Q: What does EAM (force field) give for Co2AgAl2 [R-3m] (remark: doubtful: it relaxed to a cell whose proportions differ from the given one's by over 8%)?
A: The minimum optical phonon frequency ω_min at the Γ point (imaginary modes negative) is 52.82 cm^-1.

Task: estimate the LAK result for KLaSn2O6 [P4/mmm, No. 123] (remark: doubtful: it includes the strain energy of another functional's geometry).
Answer: formation enthalpy -2.5 eV atom⁻¹

Task: estimate the MACE-MPA-0+D3(BJ) (machine-learned potential) result for ordered BaZr0.5Ti0.5O3 [P4/mmm, No. 123] ((001) biaxial strain, ε = +2%).
Answer: strain-induced change in total energy 10.77 meV atom⁻¹ and half-trace of the in-plane stress tensor (compression negative) 5.913 GPa

Task: estimate the optB86b-vdW result for In2AlPAs2 [Imm2, No. 44] (sheared by +4.5% between the [010] and [001] axes).
Answer: average electron effective mass 0.05 mₑ

Task: estimate the DFT (PBEsol) result for Mn2CoNi [P4/mmm, No. 123] (sheared by +1.2% between the [100] and [001] axes).
Answer: total magnetic moment per atom 2.2 μB per atom

Q: What does PET-OMat-S (machine-learned potential) give for wurtzite indium phosphide [P63mc, No. 186] (uniaxial strain ∥ [0001]: +4.5%)?
A: The minimum optical phonon frequency ω_min at the Γ point (imaginary modes negative) is 55.96 cm^-1.

Q: What does PW91 give for Sr2TiNbO6 [P4/mmm, No. 123]?
A: The formation enthalpy is -3.1 eV atom⁻¹.

Q: What does GLLB-SC give for Nowotny–Juza lithium zinc phosphide (uniaxial strain ∥ [001]: -0.5%)?
A: The calculated direct gap Eg,dir is 2.712 eV.

Q: What does DFT (PBE) give for AuBi [P4/mmm]?
A: The N(E) within ~0.4 eV of EF is 0.417 states/eV per atom.

Q: What does PET-OMat-S (machine-learned potential) give for ordered CdSn0.5Ge0.5O3 [R3, No. 146] (remark: without LO-TO splitting)?
A: The highest-frequency Γ mode without LO–TO splitting is 667 cm^-1.

Task: estimate the DFT (PBEsol) result for ScCu2 [P6/mmm, No. 191] (under an applied pressure of 3 GPa).
Answer: N(E) within ~0.2 eV of EF 0.726 states/eV per atom and Fermi-surface average of vF 4.493 10⁵ m/s

Q: What does MACE-MPA-0 (machine-learned potential) give for AlBAs2 [P-4m2, No. 115]?
A: The volume is 19 Å³ per atom.

Q: What does DFT (PBEsol) give for K4PBr [R-3m, No. 166] (in the K4PCl lattice)?
A: The mean distance to the closest neighbouring atom is 3.157 Å and the average nearest-neighbor distance at the 8-coordinate Br site is 3.451 Å.

Task: estimate the PBE+D3(BJ) result for ZnPb3O4 [P4mm, No. 99].
Answer: average electron effective mass 0.45 mₑ

Q: What does DFT (PBEsol) give for VNiCu [Imm2, No. 44] (uniaxial strain ∥ [001]: -3%)?
A: The unit-cell edge length a is 2.492 Å, the lattice parameter b is 3.702 Å, the unit-cell parameter c is 7.293 Å, the crystallographic density Dx is 8.548 g/cm³, the mean distance to the closest neighbouring atom is 2.417 Å and the min. Ni–1NN distance is 2.418 Å.

Q: What does PET-OMat-S (machine-learned potential) give for LaYSc8Ga2N12 [C2/m, No. 12]?
A: The volume is 12 Å³ per atom.

Q: What does PBE+D3(BJ) give for ordered Zr0.25Ti0.75NCl [Cmm2, No. 35] (remark: doubtful)?
A: The average nearest-neighbor distance at the 4-coordinate Zr site is 2.134 Å.

Q: What does r2SCAN meta-GGA give for LaIr3 [R-3m] (at 16 GPa)?
A: The unit-cell edge length a is 5.267 Å, the unit-cell parameter c is 26.05 Å, the crystallographic density Dx is 17.09 g/cm³, the mean distance to the closest neighbouring atom is 2.708 Å, the min. La–1NN distance is 3.041 Å and the d_max from La to its first coordination shell is 3.658 Å.
In the lab, LaIr3 (rhombohedral PuNi3 type, R-3m) at ambient pressure shows a = 5.32, c = 26.34 Å (hexagonal setting, diffraction).

Q: What does rigid-ion Morse (force field) give for MgO (magnesium oxide) (uniaxial strain ∥ [111]: -2.4%)?
A: The strain-induced change in total energy is 4.442 meV atom⁻¹ and the uniaxial tensile stress (negative in compression) is -6.117 GPa.

Q: What does PET-OMat-S (machine-learned potential) give for SrCoOS [Pmmm, No. 47] (under an applied pressure of 6 GPa) (remark: doubtful: it relaxed to a cell whose proportions differ from the given one's by over 8%)?
A: The volume is 17 Å³ per atom.

Q: What does RPBE give for MgGe2TeO6 [Fm-3m, No. 225] (remark: doubtful)?
A: The hole conductivity effective mass (directional harmonic mean) is 1.306 mₑ.

Q: What does HSE06@PBE give for In3AlP2As2 [Pmm2] (+1.5% biaxial strain in the (001) plane)?
A: The calculated energy gap is 1.0 eV.

Task: estimate the DFT (PBE) result for YScAlN3 [P3m1, No. 156].
Answer: formation enthalpy -1.5 eV atom⁻¹

Q: What does DFT (PBE) give for a freestanding sheet of NaNbCl6 (sodium hexachloroniobate) (remark: doubtful)?
A: The hole conductivity effective mass (directional harmonic mean) is 3.661 mₑ.